Calculated properties

monoclinic Al₅Cu₃ (Pm, #6), +1% uniaxial strain parallel to [100]
functional: DFT-PBE
first-shell Al bond distance (max.): 2.945 Å
mean strain normal to the load axis: -0.301 %

SiO2 (C2)
functional: PET-OMat-S (machine-learned potential)
average volume per atom: 17.5 Å³/atom
experimental value: SiO2 (P3221): volume 12.55 Å³/atom (diffraction)

orthorhombic Hf₂O₉Pb₃Zr (Cmmm, #65)
functional: SevenNet-0 (machine-learned potential)
enthalpy of formation: -2.53 eV/atom

rhombohedral Al₂GaInO₆ (R3, #146)
functional: DFT-PBE
remark: doubtful
m_h* (harmonic average over directions): 1.712 m₀